Calculated properties

We ran PET-OMat-S (machine-learned potential) on Mn$_{2}$AlP$_{3}$ (space group P$\bar{6}$m2, hexagonal) (at 9 GPa) and found that its cell volume per atom is 13 A^3/atom. We ran PBE+D3 on GaAl6N7 (space group R3m) (at 10 GPa) and found that its cell volume per atom is 10 A^3/atom. When Zr$_{2}$CoAuIn (space group Cmmm, orthorhombic) is calculated with MACE-MPA-0 (machine-learned potential), the cell volume per atom is 19 A^3/atom. We ran GGA-PBE on Sc3Mn2Sn7 (space group Cmmm) and found that its cell volume per atom is 23 A^3/atom. When BaPbSn2O6 (space group P4/mmm) (+0.8% biaxial strain in the (001) plane) is calculated with SevenNet-0 (machine-learned potential), the cell volume per atom is 15 A^3/atom. We ran vdW-DF-cx on Au$_{2}$V$_{3}$S$_{6}$Te (space group P$\bar{6}$2m, hexagonal) and found that its cell volume per atom is 17 A^3/atom. We ran optB86b-vdW on CoCd (space group P$\bar{6}$m2, hexagonal) and found that its cell volume per atom is 15 A^3/atom. When LaPd$_{2}$P$_{2}$ (space group I4/mmm, tetragonal) is calculated with AM05, the cell volume per atom is 17 A^3/atom. When W$_{3}$TeO$_{12}$ (space group Cm, monoclinic) (at 5 GPa) is calculated with PET-OMat-S (machine-learned potential) (remark: doubtful), the cell volume per atom is 14 A^3/atom. We ran r2SCAN meta-GGA on ordered In$_{0.2}$Ga$_{0.4}$Al$_{0.4}$N (space group R3m, rhombohedral) (-1.6% biaxial strain in the (11-20) plane) and found that its cell volume per atom is 12 A^3/atom. We ran GGA-PBE on TiSn$_{3}$O$_{8}$ (space group P2, monoclinic) and found that its cell volume per atom is 12 A^3/atom. When WRuIrCo (space group Pmmm, orthorhombic) (+0.75% uniaxial strain along [100]) is calculated with GGA-PBEsol, the cell volume per atom is 13 A^3/atom. When ordered Zn$_{0.5}$Cd$_{0.5}$O (space group P4/mmm, tetragonal) is calculated with GGA-PBEsol, the cell volume per atom is 12 A^3/atom. When Sr2PbGeO6 (space group Fm-3m) is calculated with r2SCAN meta-GGA, the cell volume per atom is 13 A^3/atom. When Ga3AlAs4 (space group Cm) (-0.5% biaxial strain in the (001) plane) is calculated with GGA-PBEsol, the cell volume per atom is 23 A^3/atom. We ran optB88-vdW on rocksalt YS and found that its cell volume per atom is 21 A^3/atom. Experiment gives it a volume of 20.65 Å³/atom (diffraction). When Sc$_{5}$InAlN$_{7}$ (space group Cm, monoclinic) (-0.8% biaxial strain in the (001) plane) is calculated with PET-OMat-S (machine-learned potential), the cell volume per atom is 11 A^3/atom. We ran GFN1-xTB (tight binding) on 4H-Si (space group P63/mmc) and found that its cell volume per atom is 22 A^3/atom. Experiment gives Si (Fd-3m) a volume of 20.02 Å³/atom (298 K, diffraction). When Ti$_{3}$VGe$_{4}$Si$_{4}$ (space group Imm2, orthorhombic) is calculated with GGA-PBE, the cell volume per atom is 15 A^3/atom. When ordered Ga$_{0.75}$Al$_{0.25}$P$_{0.75}$As$_{0.25}$ (space group R3m, rhombohedral) (+2% biaxial strain in the (0001) plane) is calculated with GGA-PBEsol, the cell volume per atom is 21 A^3/atom. We ran r2SCAN+D3(BJ)-ATM on ordered In$_{0.25}$Ga$_{0.75}$Te$_{0.5}$Se$_{0.5}$ (space group P3m1, trigonal) and found that its cell volume per atom is 29 A^3/atom. When Hf$_{3}$S$_{4}$Se$_{2}$ (space group P$\bar{3}$m1, trigonal) (-1% biaxial strain in the (0001) plane) is calculated with rev-vdW-DF2, the cell volume per atom is 23 A^3/atom. When NaCl-type CuCl is calculated with GGA-PBEsol, the cell volume per atom is 16 A^3/atom. In experiments on CuCl (P63mc), the volume is 21.25 Å³/atom (diffraction). We ran optB88-vdW on Ti2SiGe (space group C2/m) and found that its cell volume per atom is 16 A^3/atom. When GdPd$_{3}$B (space group Pm$\bar{3}$m, cubic) is calculated with MACE-MPA-0 (machine-learned potential), the cell volume per atom is 16 A^3/atom. As measured, it has a volume of 14.25 Å³/atom (diffraction). When CoMnP (space group P$\bar{6}$2m, hexagonal) (started as P-62m) is calculated with GGA-PBEsol, the cell volume per atom is 11 A^3/atom. When CoMnP (Pnma) is measured, the volume is 11.64 Å³/atom (diffraction). When InGaO$_{3}$ (space group R$\bar{3}$, rhombohedral) (+1.6% biaxial strain in the (0001) plane) is calculated with GGA-PBEsol, the cell volume per atom is 11 A^3/atom. When unstrained InGaO3 (P63/mmc) is measured, the volume is 11.42 Å³/atom (diffraction). We ran RPBE on BeZnSeTe (space group P3m1) (+3% biaxial strain in the (0001) plane) and found that its cell volume per atom is 25 A^3/atom. We ran GGA-PBE on Sn2Si3C5 (space group R3m) and found that its cell volume per atom is 13 A^3/atom. We ran PET-OMat-S (machine-learned potential) on Ti$_{3}$IrSi$_{4}$ (space group Pm, monoclinic) and found that its cell volume per atom is 15 A^3/atom. When ErNi4P4 (space group I4/m) is calculated with GGA-PBE, the cell volume per atom is 14 A^3/atom. When TiNbAl$_{6}$ (space group Cmmm, orthorhombic) is calculated with PET-MAD-S 1.6 (machine-learned potential), the cell volume per atom is 16 A^3/atom.